Computed values

When Cs3NaMoWO8 (P3m1) (-0.5% biaxial strain in the (0001) plane) is calculated with DFT (PBEsol), the mean atomic volume is 20 Å³ per atom.

We ran PET-OMat-S (machine-learned potential) on AgNi (Pm-3m) and found that its mean atomic volume is 14 Å³ per atom.

We ran r2SCAN+SOC on anti-CdI2-type tantalum hemicarbide and found that its mean atomic volume is 14 Å³ per atom. In experiments on Ta2C (P-3m1), the volume is 13.77 Å³/atom (293 K, diffraction).

We ran HSE06 hybrid DFT on rock-salt GaP (Fm-3m) and found that its mean atomic volume is 17 Å³ per atom. Measurements on GaP (F-43m) find a volume of 20.24 Å³/atom (diffraction).

When SnCd₂SiP₄ (I4̄) ((110)-plane biaxial strain: +1.2%) is calculated with r2SCAN meta-GGA, the mean atomic volume is 24 Å³ per atom.

We ran r2SCANh+SOC on CdBaSe₂O₆ (R3̄) and found that its mean atomic volume is 16 Å³ per atom. Experiment gives CdBaSe2O6 (Pnma) a volume of 16.10 Å³/atom (273 K, diffraction).

When GeSi₅ (I4̄m2) (P = 1 GPa) is calculated with DFT (PBEsol), the mean atomic volume is 20 Å³ per atom.

We ran MACE-MPA-0 (machine-learned potential) on Pd₂PtHf (I4/mmm) and found that its mean atomic volume is 17 Å³ per atom.

We ran GFN1-xTB (tight binding) on wurtzite indium(III) nitride and found that its mean atomic volume is 17 Å³ per atom. Experimentally, it has a volume of 15.39 Å³/atom (diffraction).

When Ag4SnBi (F-43m) is calculated with HISS, the mean atomic volume is 21 Å³ per atom.

When HgCd₃Te₄ (R3m) (under uniaxial strain of +1.5% in the [11̄00] direction) is calculated with Stillinger-Weber (force field), the mean atomic volume is 34 Å³ per atom.

We ran vdW-DF3-opt2 on Sn3Si7 (I-4m2) and found that its mean atomic volume is 24 Å³ per atom.

We ran PET-MAD-S 1.6+D3(BJ) (machine-learned potential) on Cu₂TlCsBr₃Cl (P1) ((001)-plane biaxial strain: -1.2%) and found that its mean atomic volume is 32 Å³ per atom.

When WSTe (F4̄3m) is calculated with HSE12, the mean atomic volume is 22 Å³ per atom.

When Sr₄Te₃ (R3̄m) (under uniaxial strain of -2% in the [112̄0] direction) is calculated with HSE06 hybrid DFT, the mean atomic volume is 41 Å³ per atom.

We ran vdW-DF3-opt2 on P₂S (P2₁/m) and found that its mean atomic volume is 20 Å³ per atom.